First-principles data

Task: estimate the PBEsol+DMFT result for WMoSn in I4/mmm, no. 139 (at 4.5 GPa).
Answer: highest long-lived on-site d-electron moment in the paramagnetic (PM) phase 0.057 μB, largest unscreened (instantaneous) d-shell local moment 1.727 μB and quasiparticle mass renormalization 1.065

Q: What does DFT (PBEsol) give for NaSr2LaS4 in P2/m, no. 10?
A: The minimum optical phonon frequency ω_min at the Γ point (imaginary modes negative) is 75.34 1/cm, the mean high-frequency relative permittivity is 5.223 and the n_avg (long-wavelength limit, mean over directions) is 2.285.

Q: What does r²SCAN+D4 give for MgBe2SeS2 in Cc, no. 9 (+1.2% uniaxial strain along [001])?
A: The ΔE vs. the undeformed cell is 0.808 meV/atom and the uniaxial stress (tension positive) is 1.256 GPa.

Q: What does PBEsol+D3(BJ) give for ordered In0.25Ga0.75Te0.25Se0.25S0.5 in Cm, no. 8?
A: The heat of formation is -0.5 eV atom⁻¹.

Task: estimate the hybrid DFT (HSE06) result for NaYSeTe in I212121 (+1.6% biaxial strain in the (001) plane).
Answer: calculated direct gap Eg,dir 3.071 eV

Task: estimate the MACE-MPA-0 (machine-learned potential) result for CaRuNiSi2 in I-4m2, no. 119.
Answer: compression modulus 108 GPa

Task: estimate the DFT (PBEsol) result for Nb3AuN in Pm-3m, no. 221.
Answer: density of states N(E) averaged over approximately EF ± 0.2 eV 0.853 states/eV per atom, GH 97.63 GPa, VRH Young's modulus 257.7 GPa, single-crystal elastic constant C11 387.2 GPa, single-crystal elastic constant C12 164.1 GPa and single-crystal elastic constant C44 89.33 GPa

Q: What does DFT (PBEsol) give for AuAs3O8 in C2/m?
A: The heat of formation is -0.9 eV atom⁻¹.

Task: estimate the DFT (r2SCAN) result for schiavinatoite (BNbO4).
Answer: minimum optical phonon frequency ω_min at the Γ point (imaginary modes negative) 150.0 1/cm, directionally averaged lattice thermal conductivity κL at 300 K 39.46 W m⁻¹ K⁻¹, κL perpendicular to c at 300 K 35.33 W m⁻¹ K⁻¹, κL along the c axis at 300 K 47.72 W m⁻¹ K⁻¹ and mean phonon thermal conductivity κph at 300 K, excluding phonon-isotope scattering 39.64 W m⁻¹ K⁻¹

Q: What does DFT (PBEsol) give for Rb2ZrCl4Br2 in I4/mmm, no. 139 (remark: without LO-TO splitting)?
A: The maximum zone-center phonon frequency (no LO-TO splitting) is 310 1/cm.

Task: estimate the PET-MAD-S 1.6 (machine-learned potential) result for YRhC2 in Amm2, no. 38 (-1% uniaxial strain along [010]) (remark: without LO-TO splitting).
Answer: maximum zone-center phonon frequency (no LO-TO splitting) 1434 1/cm

Task: estimate the RPA@r²SCAN result for CdPt5P in P4/mmm, no. 123.
Answer: heat of formation -0.4 eV atom⁻¹

Q: What does DFT (PBEsol) give for Cs4Sn3PbSb4 in P3m1 (remark: without LO-TO splitting)?
A: The maximum zone-center phonon frequency (no LO-TO splitting) is 158 1/cm.

Q: What does hybrid DFT (HSE06) give for ordered Mg0.25Hg0.25Zn0.5S in R3m, no. 160 (+2.4% biaxial strain in the (0001) plane)?
A: The a is 4.054 Å, the unit-cell parameter c is 38.38 Å, the D_calc is 4.413 g/cm3, the mean NN distance is 2.406 Å, the shortest bond length from Mg to its first coordination sphere is 2.455 Å and the distance from Mg to its farthest first-shell neighbor is 2.463 Å.

Task: estimate the hybrid DFT (HSE06) result for Sr2CdO3 in Imm2, no. 44 (+0.8% biaxial strain in the (001) plane).
Answer: minimum optical phonon frequency ω_min at the Γ point (imaginary modes negative) -51.09 1/cm

Q: What does r²SCAN+D3(BJ) give for ordered Na0.5Li0.5Cl0.75Br0.25 in P4/mmm, no. 123?
A: The average volume per atom is 20 Å³ per atom.

Q: What does DFT (PBEsol) give for TiSiO4 in Cmmm, no. 65 (at 5 GPa)?
A: The average volume per atom is 9 Å³ per atom.

Task: estimate the LAK result for Heusler MnPd2In.
Answer: density of states N(E) averaged over approximately EF ± 0.2 eV 0.412 states/eV per atom, mean carrier speed at the Fermi energy 8.730 10⁵ m/s, spin polarization near the Fermi level -15.43 % and highest spin magnetic moment among all atomic sites 4.261 μB
In experiments on MnPd2In (Fm-3m), the ordered moment is 4.3 μB (powder, for Mn, neutron diffraction).

Q: What does DFT (PBEsol) give for K2SrGeCl6 in R3?
A: The GH is 8.47 GPa, the VRH Young's modulus is 22.83 GPa, the single-crystal elastic constant C11 is 40.37 GPa, the single-crystal elastic constant C12 is 23.88 GPa and the single-crystal elastic constant C13 is 19.64 GPa.

Q: What does BLYP give for InZrAg in P63/mmc?
A: The density of states N(E) averaged over approximately EF ± 0.2 eV is 0.842 states/eV per atom.

Task: estimate the DFT (PBEsol) result for PtRh3 in P4/mmm, no. 123.
Answer: average volume per atom 14 Å³ per atom

Q: What does DFT (PBEsol) give for ordered Cs0.5K0.5MgSb0.25As0.75 in I4mm, no. 107 (remark: doubtful)?
A: The mean high-frequency relative permittivity is 7.387 and the n_avg (long-wavelength limit, mean over directions) is 2.718.

Task: estimate the DFT (r2SCAN) result for delafossite AgGaO2 in R-3m, no. 166 (-3% uniaxial strain along [1-100]).
Answer: ΔE vs. the undeformed cell 7.758 meV/atom and uniaxial stress (tension positive) -6.899 GPa

Q: What does MACE-MPA-0 (machine-learned potential) give for ZrTaZn4 in F-43m, no. 216?
A: The minimum optical phonon frequency ω_min at the Γ point (imaginary modes negative) is 88.50 1/cm.

Q: What does DFT (PBEsol) give for ScNi5Al4 in P4/mmm?
A: The average volume per atom is 12 Å³ per atom.

Q: What does DFT (r2SCAN) give for 4H-Ge in P63/mmc?
A: The average volume per atom is 23 Å³ per atom.
Experimentally, Ge (Fd-3m) has a volume of 22.63 Å³/atom (diffraction).

Q: What does DFT (PBEsol) give for L10 NiFe in P4/mmm (-3% uniaxial strain along [100]) (remark: without LO-TO splitting)?
A: The maximum zone-center phonon frequency (no LO-TO splitting) is 302 1/cm.

Q: What does DFT (r2SCAN) give for BaMgAsH in P3m1, no. 156?
A: The average volume per atom is 22 Å³ per atom.

Q: What does r²SCAN+D3(BJ) give for Hf3SSe4Te in P3m1, no. 156 (-0.5% uniaxial strain along [11-20]) (remark: without LO-TO splitting)?
A: The maximum zone-center phonon frequency (no LO-TO splitting) is 300 1/cm.

Task: estimate the OFR2 result for AlNbO4 in P2/c, no. 13 (remark: doubtful).
Answer: harmonic average of the effective mass of holes over crystal directions 2.048 mₑ

Task: estimate the DFT (PBEsol) result for V2H in C222, no. 21.
Answer: compression modulus 201 GPa
Experiment gives VH0.5 (alloy) a bulk modulus of 193.5 GPa (298 K, DAC XRD compression).

Q: What does PET-OMat-S (machine-learned potential) give for Ti4Ru3Al in Pmmm?
A: The compression modulus is 175 GPa.